Calculated properties

Cd₂ZnSe₃ (space group No. 156), +1.5% biaxial strain in the (11-20) plane, other dimensions held by DFT (PBEsol) → calculated Eg 0.45 eV [experimental value: unstrained Cd2ZnSe3 (alloy, P63mc): band gap 1.99 eV (295 K, photoluminescence)]
WPtS₂Se₂ (space group No. 164) by PBE+D3(BJ) → heat of formation -0.35 eV per atom
wurtzite BP (space group P63mc) by BLYP (remark: without LO-TO splitting) → maximum zone-center phonon frequency (no LO-TO splitting) 771 cm-1 [experimental value: BP (zinc blende, F-43m): highest zone-centre phonon 794 cm⁻¹ (300 K, Raman scattering)]
Sr₃TiO₅ (space group No. 140) by rigid-ion Morse (force field) → elastic stiffness constant C44 43.75 GPa, Poisson's ratio (Voigt–Reuss–Hill average) 0.258, vL (polycrystal) 4.875 km/s, transverse acoustic velocity vT in polycrystalline form 2.784 km/s, Debye temperature ΘD from the average sound velocity 367.8 K
LaSiGeTaO₈ (space group No. 119) by DFT (r2SCAN) → cell volume per atom 12.3 Å^3/atom
Zn₂STe (space group No. 115), -2.25% biaxial strain in the (110) plane, other dimensions held by PBE0@PBE → calculated minimum vertical band gap 2.535 eV
Zn₃Pb₅O₈ (space group No. 99) by PBE+D3(BJ) → cell volume per atom 18.3 Å^3/atom
Nb₅B₆ (space group No. 65) by DFT (r2SCAN) → cell volume per atom 10.8 Å^3/atom
AgCu2Al (space group F-43m) by PET-OMat-S (machine-learned potential) → Hill shear modulus 24.90 GPa, Hill-averaged Young's modulus 69.73 GPa, elastic stiffness constant C11 119.9 GPa, elastic stiffness constant C12 114.6 GPa, elastic stiffness constant C44 70.87 GPa, Poisson's ratio (Voigt–Reuss–Hill average) 0.400
MnFe₂Co (space group No. 166) by DFT (PBE) (remark: doubtful) → magnetization M 0.97 Bohr magnetons per atom
ZnZrCSe (space group No. 156) by vdW-DF → electron effective mass m* 1.08 mₑ
Pd3Cu3Sb2 (space group R-3m), at 4 GPa by DFT (r2SCAN) → electronic DOS in a window of about ±0.2 eV centered on the Fermi energy 0.375 states/eV per atom
c-BAs, -0.8% biaxial strain in the (001) plane by RPBE (remark: without LO-TO splitting) → maximum zone-center phonon frequency (no LO-TO splitting) 684 cm-1 [experimental value: unstrained BAs (zinc blende, F-43m): highest zone-centre phonon 698 cm⁻¹ (single crystal, 294 K, Raman spectroscopy)]
Cd₂PI (space group No. 156), -2.4% biaxial strain in the (0001) plane, other dimensions held by DFT-LDA (remark: without LO-TO splitting) → maximum zone-center phonon frequency (no LO-TO splitting) 321 cm-1
Ruddlesden-Popper Sr₂SnO₄ (space group No. 139), -2% biaxial strain in the (001) plane by DFT (r2SCAN) → a-axis length 3.982 angstrom, cell parameter along the c axis 12.82 angstrom, calculated density 5.847 g cm⁻³, average distance from each atom to its closest neighbor 2.144 angstrom, shortest O–X distance (X in the first shell) 1.991 angstrom, distance from O to its farthest first-shell neighbor 2.090 angstrom [experimental value: unstrained Sr2SnO4 (K2MgF4 type, I4/mmm): a = 4.037, c = 12.53 Å]
BaSrP₄O₁₂ (space group No. 10) by PBE0@PBE → calculated Eg 7.85 eV